Computed values

TaCu [R$\bar{3}$m, no. 166] was studied in r²SCAN, where its V/N equals 15.4 A^3/atom.
ordered Zn$_{3}$Sb$_{1.5}$As$_{0.5}$ [R$\bar{3}$m, no. 166] was studied in r²SCAN, where its V/N equals 23.5 A^3/atom.
Within GGA-PBEsol, simple cubic elemental antimony is found to have a V/N of 28.7 A^3/atom. In the lab, it shows a volume of 31.55 Å³/atom (diffraction).
Mo$_{2}$Pt$_{4}$NiSi$_{5}$ [Pm, no. 6] (uniaxially strained by -1% along [001]) was studied in r²SCAN, where its V/N equals 14.6 A^3/atom.
BaSi (barium monosilicide) [Cmcm, no. 63] was studied in r²SCAN, where its V/N equals 31.9 A^3/atom. In the lab, it shows a volume of 30.97 Å³/atom (diffraction).
YScLa$_{2}$O$_{6}$ [P$\bar{3}$m1, no. 164] was studied in MACE-MPA-0 (machine-learned potential), where its V/N equals 16.8 A^3/atom.
Within PET-OMat-S (machine-learned potential), SnCSi$_{6}$ [R3m, no. 160] ((0001) biaxial strain, ε = +1%) is found to have a V/N of 19.3 A^3/atom.
Within Stillinger-Weber (force field), wurtzite zinc monoselenide [P6$_{3}$mc, no. 186] ((0001) biaxial strain, ε = -1%) is found to have a V/N of 22.5 A^3/atom. When unstrained ZnSe (P63mc) is measured, the volume is 22.39 Å³/atom (diffraction).
CdGeAs4P2 [P-6m2] was studied in MACE-MPA-0 (machine-learned potential), where its V/N equals 20.0 A^3/atom.
Within r²SCAN, ordered Sn$_{0.125}$Si$_{0.375}$Ge$_{0.5}$ [P$\bar{4}$m2, no. 115] is found to have a V/N of 23.0 A^3/atom.
Within GGA-PBEsol, MnPtNi$_{6}$ [P4/mmm, no. 123] is found to have a V/N of 11.2 A^3/atom.
Within GGA-PBEsol, Zr$_{3}$Cu$_{4}$Ge$_{2}$ [P$\bar{6}$2m, no. 189] is found to have a V/N of 15.5 A^3/atom.